DFT results

## FeCaLiF$_{6}$ in P312, No. 149
r2SCAN+U results
atomic volume: 12 Å^3/atom

## thallium(I) oxide in P6$_{3}$mc, No. 186
r2SCAN+rVV10 results
atomic volume: 23 Å^3/atom
measured: Tl2O (R-3m): volume 22.51 Å³/atom (diffraction)

## InY$_{2}$As in Cmcm, No. 63
DFT-r2SCAN results
atomic volume: 27 Å^3/atom

## WCoF$_{6}$ in R$\bar{3}$, No. 148
r2SCAN+U results
atomic volume: 13 Å^3/atom

## Cs6AuSbTe in P-6
r2SCAN+rVV10 results
atomic volume: 50 Å^3/atom

## Cr$_{8}$As$_{3}$P in P4mm, No. 99
DFT-r2SCAN results
atomic volume: 15 Å^3/atom

## Rh$_{3}$Li$_{6}$Si in P$\bar{6}$m2, No. 187
DFT-PBE results
atomic volume: 15 Å^3/atom

## NbKS$_{2}$ in P6$_{3}$/mmc, No. 194
DFT-PBE results
atomic volume: 20 Å^3/atom
measured: volume 19.65 Å³/atom (diffraction)

## SnMn$_{2}$BaSb in P4/nmm, No. 129
DFT-r2SCAN results
atomic volume: 27 Å^3/atom

## monoclinic sodium hexafluoroferrate
r2SCAN+U results
atomic volume: 12 Å^3/atom
measured: Na3FeF6 (P21): volume 12.60 Å³/atom (diffraction)

## Eu2Mn2S3I2 in P-3m1
DFT-PBE results
atomic volume: 31 Å^3/atom

## Pt$_{2}$NaSe$_{3}$ in R$\bar{3}$m, No. 166
r2SCAN+rVV10 results
atomic volume: 22 Å^3/atom

## BBeS2 in #121
r2SCAN+rVV10 results
atomic volume: 17 Å^3/atom

## Al$_{2}$CsF$_{7}$ in P2/m, No. 10
r2SCAN0 results
atomic volume: 15 Å^3/atom

## Ca4Ir in Fd-3m
DFT-r2SCAN results
atomic volume: 42 Å^3/atom

## Cs2AgCoI6 in Fm-3m, no spin
DFT-r2SCAN results
atomic volume: 37 Å^3/atom

## Nb$_{2}$AsTe$_{2}$ in R$\bar{3}$m, No. 166
r2SCAN+rVV10 results
atomic volume: 23 Å^3/atom

## Gd2CBr in R-3m
r2SCAN+rVV10 results
atomic volume: 21 Å^3/atom

## CdPd$_{5}$Sb in P4/mmm, No. 123
DFT-r2SCAN results
atomic volume: 17 Å^3/atom

## Li7Ti2Ag6 in I4/mmm
DFT-r2SCAN results
atomic volume: 16 Å^3/atom

## ScFeGe$_{2}$O$_{7}$ in C2, No. 5
r2SCAN+U results
atomic volume: 12 Å^3/atom

## CoAsO$_{4}$ in P2$_{1}$/c, No. 14, spin-restricted
r2SCAN+U results
atomic volume: 9 Å^3/atom

## Al$_{2}$CuPN$_{4}$ in Pnma, No. 62
DFT-r2SCAN results
atomic volume: 10 Å^3/atom

## IrLuF$_{6}$ in R$\bar{3}$, No. 148
DFT-PBE results
atomic volume: 17 Å^3/atom